Simulation summary

With HSE06, we obtain for neutral Al on the P site (site 2 of 6) in trigonal InGa$_{4}$AlP$_{6}$ in P3m1 (36 atoms per supercell) (remark: doubtful: the moment doesn't fit the electron count, so bands are partly filled on this k-mesh) a calculated energy gap between occupied and unoccupied states of 0.000 eV, a net spin magnetization integrated over the cell of 1 μ_B and a maximum local spin moment of 0.091 μ_B. With PBE, we obtain for the tetragonal Co$_{2}$NiSi$_{6}$(100) surface in I4/mmm (3.8 Å slab) an average nearest-neighbor distance of 2.296 Å, a separation of the film's two opposite outermost atomic planes of 2.103 Å and a shortest interatomic contact of 2.276 Å. Calculations on the neutral Sn vacancy in rhombohedral SnPbSSe in R3m (relative to the pure elements, supercell of 28 atoms) with rSCAN (remark: doubtful: it includes the strain energy of another functional's geometry) yield an E$_{form}$ of 0.9 eV. Calculations on Sc2InGaO6 in R3 with MACE-MPA-0 (machine-learned potential) yield a G$_{Hill}$ of 72.60 GPa, an E$_{VRH}$ of 190.2 GPa, an ω$_{max}$(Γ) of the simulation cell of 617.2 cm⁻¹, an E$_{mix}$ (ref. ScInO$_{3}$ and ScGaO$_{3}$, both R3c) of 11.05 meV per atom, a Poisson's ratio (Hill) of 0.309 and a longitudinal sound speed in the polycrystalline material of 7.109 km s⁻¹. With PBEsol, we obtain for Al3PAs2 in Imm2 a calculated widest band gap in the vicinity of the Fermi level of 1.317 eV and a calculated energy gap between occupied and unoccupied states of 1.317 eV. Calculations on the orthorhombic TiMo(100) surface in Cmmm (7.9 Å slab) with PBE yield a density of electronic states g(E) within roughly 0.2 eV on either side of the Fermi level of 1.243 states/eV per atom. With LDA, we obtain for Mn2BiSbSe4I2 in Cm a maximum local spin moment of 4.613 μ_B and an E$_{mix}$ (ref. MnSbSe$_{2}$I and MnBiSe$_{2}$I, both C2/m) of 0.307 meV per atom. With MS2, we obtain for neutral interstitial O in rhombohedral InAl$_{3}$O$_{6}$ in R3 (40 atoms per supercell) a calculated widest band gap in the vicinity of the Fermi level of 3.401 eV and a calculated energy gap between occupied and unoccupied states of 3.401 eV. Calculations on a Zn substitutional on Ga (6-fold site) in monoclinic InGaSb$_{2}$ in Cm (on 1 of 8 sublattice sites) with r2SCAN+rVV10 yield a density of electronic states g(E) within roughly 0.4 eV on either side of the Fermi level of 0.360 states/eV per atom. Calculations on orthorhombic LiAl$_{5}$O$_{8}$ in Pmna with PBEsol yield a cell length a of 5.632 Å, a cell length b of 5.587 Å and a c-axis lattice parameter of 7.896 Å. With PBEsol, we obtain for monoclinic HgAlInTe$_{4}$ in C2 an average distance from In to its 4 nearest neighbors of 2.809 Å. Calculations on the neutral Te vacancy in hexagonal WSTe in P$\bar{6}$m2 (24 atoms per supercell) with HSEsol yield a calculated energy gap between occupied and unoccupied states of 0.092 eV. Calculations on the hexagonal ScCd$_{3}$(0001) surface in P6$_{3}$/mmc (12.0 Å slab) with WC (remark: doubtful: it includes the strain energy of another functional's geometry) yield a surface formation energy of 1.0 J/m^2. With PBEsol, we obtain for a neutral Ni vacancy in NiAsP in Pca21 (24-atom cell, from the pure elements) an E$_{form}$ of 3.6 eV. Calculations on neutral interstitial B in monoclinic CuAl$_{6}$ in C2/m (35 atoms per supercell) with PBEsol yield a density of electronic states g(E) within roughly 0.4 eV on either side of the Fermi level of 0.374 states/eV per atom. Calculations on neutral Bi on the Co site in cubic ZrCoBi in F$\bar{4}$3m (24 atoms per supercell) with PBE yield a maximum local spin moment of 0.001 μ_B. Calculations on FeSi-type RuSi with LAK yield a calculated minimum direct band gap of 0.497 eV. Experimentally, it has a band gap of 0.26 eV (electrical transport). Calculations on tetragonal Ag$_{2}$CuAl in I$\bar{4}$m2 with PBEsol yield a cell length a of 3.856 Å, a c-axis lattice parameter of 7.994 Å, a theoretical density of 8.555 g/cm^3, an average nearest-neighbor distance of 2.727 Å and a shortest interatomic contact of 2.727 Å. Calculations on a 2D sheet of W$_{3}$SeS$_{5}$ with rev-vdW-DF2 (remark: doubtful) yield a valence band maximum below the vacuum level of 5.9 eV. Calculations on rhombohedral CuInPI in R3m with HSE06+D4 yield a calculated minimum direct band gap of 1.641 eV. With PBEsol, we obtain for InAlGa2As2Sb2 in Pm a theoretical density of 5.181 g/cm^3, an average nearest-neighbor distance of 2.531 Å, a cell length a of 6.951 Å, a cell length b of 4.240 Å, a c-axis lattice parameter of 7.336 Å and a cell angle beta (conventional cell) of 90.02 °. Calculations on rhombohedral Au$_{6}$AsPS$_{6}$ in R3 with PET-MAD-S 1.6 (machine-learned potential) yield a K$_{0}$ of 30 GPa. Calculations on the half-Heusler TiPtGe(110) surface in F$\bar{4}$3m (10.5 Å slab) with PBEsol yield a valence band maximum below the vacuum level of 4.3 eV. Calculations on a 2D sheet of TiSnW$_{2}$S$_{4}$Se$_{4}$ with optB86b-vdW yield a workfunction of 5.8 eV.